Simulation summary

At the r²SCAN level, RuB [P-6m2] shows a room-temperature resistivity of 7 μΩ·cm.

At the GGA-PBEsol level, Mg2BaSi2 [I4/mmm, #139] shows a room-temperature resistivity of 44 μΩ·cm.

According to GGA-PBEsol, ZrSi2 [Cmcm] has a room-temperature resistivity of 16 μΩ·cm. Experimentally, it has a resistivity of 35 μΩ cm (295 K).

At the GGA-PBEsol level, Ni3HgSnS2 [R-3m] shows a room-temperature resistivity of 44 μΩ·cm.

At the r²SCAN level, LuThP2 [P4/mmm] shows a room-temperature resistivity of 14 μΩ·cm.

At the GGA-PBEsol level, PtBaGe3 [I4mm, #107] shows a room-temperature resistivity of 19 μΩ·cm.

According to GGA-PBEsol, ZnBe4Pd [F-43m, #216] has a room-temperature resistivity of 12 μΩ·cm.

According to GGA-PBEsol, NbScH4 [P4/mmm, #123] has a room-temperature resistivity of 21 μΩ·cm.

According to GGA-PBEsol, Pt4CsP2 [Cmmm, #65] has a room-temperature resistivity of 39 μΩ·cm.

According to r²SCAN, K2Cu3S3 [P-62m] has a room-temperature resistivity of 29 μΩ·cm.

At the r²SCAN level, SnScH [P-6m2, #187] shows a room-temperature resistivity of 24 μΩ·cm.

At the GGA-PBEsol level, MoTa [P4/nmm, #129] shows a room-temperature resistivity of 5 μΩ·cm.

At the GGA-PBEsol level, Ba2P [R-3m] shows a room-temperature resistivity of 27 μΩ·cm.

At the r²SCAN level, AlLuSi [Cmcm, #63] shows a room-temperature resistivity of 15 μΩ·cm.

At the r²SCAN level, InCdPt4Si [P4/mmm, #123] shows a room-temperature resistivity of 6 μΩ·cm.

At the r²SCAN level, Al5Ni2La [Immm, #71] shows a room-temperature resistivity of 11 μΩ·cm.